Simulation summary

According to GFN1-xTB (tight binding), zincblende SiGe (space group F-43m, #216) has a cell volume per atom of 23.1 Å^3/atom. According to PET-MAD-S 1.6 (machine-learned potential), MoSiC2 (space group P3m1, #156) has a cell volume per atom of 11.5 Å^3/atom. At the PBE level, Ti2Au3In3 (space group Amm2, #38) shows a cell volume per atom of 19.3 Å^3/atom. Measurements on HgIn2Se4 (I-4) find a volume of 28.00 Å³/atom (diffraction). At the PBEsol level, HgIn2Se4 (space group I-4) shows a cell volume per atom of 28.1 Å^3/atom.